Calculated properties

| Formula | Symmetry | Case | Method | Remark | Result | measured |
|---|---|---|---|---|---|---|
| InNb4Te4Se4 | R3m | (01-12) surface | HSE06, as a correction to r2SCAN+rVV10 | - | HSE06-calculated ionization energy (IE) 5.52 eV; E_vac − EC (HSE06) 4.56 eV | - |
| Li2TiN2 | Pmma | V_N[0] defect | r²SCAN | - | vacancy-induced change in total magnetic moment 0.00 μB | - |
| Na2PdC2 | P-3m1 | - | r²SCAN | - | net spin moment 0.00 Bohr magnetons per atom | - |
| Tl2Ag5O6 | P-31m | - | r²SCAN | - | net spin moment 0.00 Bohr magnetons per atom | - |
| NiAs-type NiTe | - | - | r²SCAN | - | ρ 8.47 g/cc; energy relative to competing phases 47 meV per atom; E_coh 3.61 eV/atom; density of states at the Fermi energy 0.66 per eV per atom | density = 8.08 g/cm³ (NiAs type, powder, pycnometry), cohesive energy = 660 kJ/mol (heats of formation) |
| pyrochlore Lu2Ti2O7 | - | - | HSE | - | ΔEf -3.45 eV/atom | - |
| Ni2CuSn | Fm-3m | (110) surface | r²SCAN | on (110), next to Ni | Ea(H2* dissociation, r2SCAN) 0.00 eV; energy of the H2 dissociation transition state with the r2SCAN functional -0.24 eV | - |
| Ag2GeS3 | Cmc21 | - | HSE | - | calculated energy gap 1.64 eV | band gap = 2.04 eV (powder, UV-vis diffuse reflectance) |
| B1 ScN | - | - | r²SCAN | - | area-weighted mean surface energy from the Wulff construction 1.36 J/m^2; fraction of the Wulff shape covered by the predominant {hkl} family 100 %; Wulff shape flatness 1; elongation of the Wulff polyhedron 1; equilibrium morphology sphericity 0.81; E_f of a 5 nm nanoparticle -2.036 eV/atom | - |
| SrAg2Sn2Cl8 | Pnn2 | - | r2SCAN+rVV10 | - | maximum eigenvalue of the hole effective-mass tensor 21.16 mₑ; splitting between the top two valence bands at the VBM 0.04 eV; smallest energy separation to the next band among states near the valence band maximum 0.00 eV; energy separation between the VBM and the opposite-spin valence band edge 0.00 eV | - |
| Tl2Ni3CoS6 | P-3m1 | - | r²SCAN | - | ρ 6.35 g/cc; energy relative to competing phases 28 meV per atom; E_coh 3.83 eV/atom; density of states at the Fermi energy 0.40 per eV per atom | - |
| SrIn2Se4 | R-3m | - | HSE06+D3 | - | calculated energy gap 0.74 eV | - |
| insizwaite (PtBi2) | - | - | r2SCAN+rVV10 | - | volume per atom 25.5 Å³ per atom | volume = 25.08 Å³/atom (diffraction) |
| Li2HfO3 | Cmmm | - | r²SCAN | - | ρ 6.30 g/cc; E_coh 6.01 eV/atom | Li2HfO3 (Cc): density = 6.54 g/cm³ (directly measured, not X-ray density) |
| Pt11Bi16I6 | P4212 | - | r2SCAN+rVV10 | - | ρ 11.40 g/cc; energy relative to competing phases 36 meV per atom; E_coh 3.83 eV/atom; density of states at the Fermi energy 0.42 per eV per atom | - |
| ScZr2Pd2 | I4/mmm | - | r²SCAN | - | ΔEf -0.65 eV/atom | - |
| CeUSb2 | R-3m | - | r²SCAN | - | average energy of a set of vacancies 2.66 eV | - |
| ZrTi3C2 | P-3m1 | - | r²SCAN | - | ΔEf -0.67 eV/atom | - |
| MgRe2N4 | P2 | - | r²SCAN | - | ΔEf -0.53 eV/atom | - |
| AgCu4I5 | I-4 | - | r²SCAN | - | K0 40 GPa | - |
| Hg2Zn5Al2Se6S4 | P-4m2 | - | r2SCAN+rVV10 | - | calculated energy gap 0.90 eV | - |
| ScInSe2 | P63/mmc | - | r²SCAN | - | shear modulus μ 27 GPa; E 67 GPa | - |
| Cu3Au-type ScPt3 | - | - | r²SCAN | - | net spin moment 0.00 Bohr magnetons per atom | - |
| FeTa35N18 | Cm | - | r²SCAN | - | largest atomic magnetic moment 3.01 μB; spontaneous magnetization 0.00 T; Fermi-level spin polarization magnitude 0.00 %; energy by which FM order is favored over the best competing order -18 meV per magnetic atom | - |